First-principles data

Formula	Symmetry	measured	Functional	V/N [Å³/atom]
La3PbO	Pm-3m	-	r2SCAN meta-GGA	26.2
ZrIr3B2	P6/mmm	-	r2SCAN meta-GGA	12.9
vacancy-ordered double perovskite Cs2SnBr6	Fm-3m	-	r2SCAN meta-GGA	36.8
La2ScInO6	R3	-	r2SCAN meta-GGA	13.8
Ba2Rh3Pt	R-3m	-	r2SCAN meta-GGA	20.5
LaLuAs	I4/mmm	-	r²SCAN+rVV10	26.2
UAu2Pb	I4/mmm	-	r2SCAN meta-GGA	23.2
BaSbO2Cl	Cmcm	volume 20.63 Å³/atom (diffraction)	r²SCAN+rVV10	20.6
NaBa2VO5	P21/m	-	r2SCAN meta-GGA	16.6
CsLi3Pt6	P-62m	-	r2SCAN meta-GGA	19.6
Nb2Ni3Pt10	C2/m	-	DFT (PBE)	15.0
U2RuC2	I4/mmm	-	r2SCAN meta-GGA	14.9
TiF4	I4/mmm	-	r2SCAN meta-GGA	12.2
breithauptite (NiSb)	-	volume 17.28 Å³/atom (diffraction)	r2SCAN meta-GGA	17.1
CuGa	P-3m1	-	r2SCAN meta-GGA	14.1
LiCuSe	P4/nmm	-	r2SCAN meta-GGA	16.6